Computed values

Crystal & Space group & System & Method & Result & experimental value \\
\hline
P & Pm-3m & 5 GPa & rVV10 & density of states within about 0.2 eV of the Fermi energy 0.325 states/eV per atom; mean carrier speed at the Fermi energy 15.47 10⁵ m/s & - \\
V$_{2}$CrS$_{4}$Se$_{2}$ & P3m1 & - & r²SCAN+rVV10 & density of states within about 0.2 eV of the Fermi energy 0.333 states/eV per atom; spin polarisation in the vicinity of the Fermi level 19.94 %; largest local magnetic moment (spin contribution) 2.340 Bohr magnetons & - \\
L10 FeAu & - & - & DFT (LDA) & density of states within about 0.2 eV of the Fermi energy 1.047 states/eV per atom; mean carrier speed at the Fermi energy 3.142 10⁵ m/s; spin polarisation in the vicinity of the Fermi level -69.54 %; largest local magnetic moment (spin contribution) 2.662 Bohr magnetons & FeAu (P4/mmm): ordered moment = 2.5 μB (film, for Fe) \\
CuSi & Immm & - & DFT-PBEsol & density of states within about 0.2 eV of the Fermi energy 0.258 states/eV per atom; mean carrier speed at the Fermi energy 8.453 10⁵ m/s & - \\
Hf$_{2}$Ti$_{2}$IrCu & P4/mmm & biaxially strained by -3.6% in the (001) plane, cell otherwise fixed & DFT-HSE06 & density of states within about 0.2 eV of the Fermi energy 0.342 states/eV per atom & - \\
Y$_{4}$As$_{3}$Bi & Cmmm & - & DFT-PBEsol & density of states within about 0.2 eV of the Fermi energy 0.128 states/eV per atom & - \\
ZrAl$_{2}$N & Cmmm & at the lattice parameters of ZrTi$_{2}$N & DFT-HSE06 & density of states within about 0.2 eV of the Fermi energy 0.372 states/eV per atom; mean carrier speed at the Fermi energy 6.554 10⁵ m/s & - \\
NiAs-type AlAs & P6$_{3}$/mmc & biaxially strained by +2% in the (0001) plane, cell otherwise fixed & r²SCAN+D3(BJ) & density of states within about 0.2 eV of the Fermi energy 0.133 states/eV per atom; energy difference ΔE with respect to the unstrained lattice 9.449 meV/atom; average in-plane normal stress (+ tensile, − compressive) 4.197 GPa & - \\